DFT results

[r2SCAN, without spin-orbit coupling, over all directions] YAlCO (P63mc): me* = 0.51 m_0
[HSE06, on the structure from r2SCAN] trigonal LiNbO₃: high-frequency dielectric constant (HSE06) = 4.57; vs experiment: electronic permittivity = 4.5 (single crystal, at 1060 nm, square of refractive index at 1.06 um)
[r2SCAN meta-GGA] NiAl₂ (1 0 0) (I4/mmm, No. 139), non-spin-polarized: surface energy σ = 1.68 J m⁻²
[r2SCAN meta-GGA] V₅S₈ (C2/m, No. 12): thermal-conductivity-weighted median phonon mean free path at room temperature from r2SCAN BTE calculations = 44.1 nm, four-phonon scattering fraction for heat-carrying modes at room temperature from the Boltzmann transport equation with r2SCAN = 9.7 %
[Boltzmann equation in PBEsol] Ni4Nb2O9 (P-3c1), temperature: 300, grain: 20 (remark: without scattering by spins): average lattice thermal conductivity at room temperature from the Boltzmann transport equation (PBEsol) = 5.61 W/(m K), lowest directional κL at room temperature from the PBEsol phonon Boltzmann transport equation = 4.80 W/(m K), lattice thermal conductivity anisotropy κ_max/κ_min at room temperature (PBEsol, BTE) = 1.25, PBEsol mean LTC in 20 nm grains at room temperature from Boltzmann transport theory = 2.41 W/(m K)
[a fit to the RPA's screening (on r2SCAN's bands)] BaNb2O6 (Pbam): inverse screening length = 1.38 Å⁻¹
[r2SCAN+rVV10] ZrNi₂Al₅ (I4/mmm, No. 139): shear modulus of elasticity = 97 GPa, Young's modulus (Y) = 234 GPa
[r2SCAN meta-GGA] Sc₅CO₅ (C2/m, No. 12): λ⟨ω²⟩ (r2SCAN, with any SOC correction) = 593 meV², ω_log = 41.9 meV
[r2SCAN meta-GGA] ZrTa₂B₄ (Immm, No. 71): shear modulus of elasticity = 230 GPa, Young's modulus (Y) = 540 GPa
[r2SCAN meta-GGA] SmAgIn₂ (P4/mmm, No. 123): shear modulus of elasticity = 33 GPa, Young's modulus (Y) = 85 GPa
[r2SCAN meta-GGA] MgCdSn₂P₄ (I4̄, No. 82): volume = 25.2 A^3/atom
[r2SCAN meta-GGA] SrBi2Te4 (R-3m): enthalpy of formation = -0.74 eV atom⁻¹
[r2SCAN+rVV10] Y₅Se₄S (I4/mmm, No. 139): bulk modulus B = 89 GPa
[r2SCAN+rVV10] Ba₃Te₂O₉ (R3̄c, No. 167): crystal density = 6.43 g/cm³, energy relative to the most stable decomposition products = 6 meV/atom, E_coh = 4.90 eV atom⁻¹
[r2SCAN meta-GGA] YMoB₄ (Pbam, No. 55): volume = 10.6 A^3/atom; vs experiment: volume = 10.51 Å³/atom (diffraction)
[r2SCAN meta-GGA] Ho2Rh3Sn5 (Cmc21): clean-limit coherence length (r2SCAN) = 3455 nm, intrinsic London penetration depth calculated with r²SCAN = 71 nm, λep⟨(ħω)²⟩ with the r²SCAN functional = 69 meV², r2SCAN logarithmically averaged phonon energy ħω_log = 10.9 meV
[r2SCAN+rVV10, from the optical spectrum] Ti₂NbPd (Fm3̄m, No. 225): intraband plasma frequency = 4.45 eV
[r2SCAN meta-GGA] CsCl-type LiAg (Pm-3m), (110) surface: surface energy σ = 0.70 J m⁻²
[HSE06 hybrid DFT] Cu₂CdSnTe₂Se₂ (C2, No. 5): calculated smallest direct band-gap energy Eg,dir = 0.73 eV, calculated band gap with SOC = 0.59 eV, crystal density = 5.81 g/cm³, energy relative to the most stable decomposition products = 10 meV/atom
[HSE06 hybrid DFT] YGG (Y₃Ga₅O₁₂) (remark: without LO-TO splitting): highest Γ-point phonon frequency = 758 cm-1
[HSE06 hybrid DFT] MgCd2ZnTe4 (I-4): total magnetic moment per atom = 0.00 μ_B/atom
[AMSET without the carriers' screening of phonons (r2SCAN's bands fitted to HSE06's, with spin-orbit coupling)] Cu₂CdGeTe₂S₂ (C2, No. 5): Seebeck coefficient calculated with AMSET at 600 K and an electron concentration of 10¹⁹ cm⁻³ = -190 uV/K, AMSET electron mobility along the second-best axis at 600 K = 292 cm²/(V s), polar optical phonon scattering rate of electrons in the pure crystal at 600 K = 29.2 per ps, POP share of the total electron scattering rate at 600 K (pure crystal) = 90 %, electron conductivity σn at 600 K (10¹⁹ electrons/cm³, AMSET) = 273 S/cm
[r2SCAN meta-GGA] La₆OsO₁₂ (R3̄, No. 148): volume = 16.0 A^3/atom
[r2SCAN meta-GGA] La4Ti5Si4O22 (C2/m), (100) surface: surface energy σ = 1.29 J m⁻²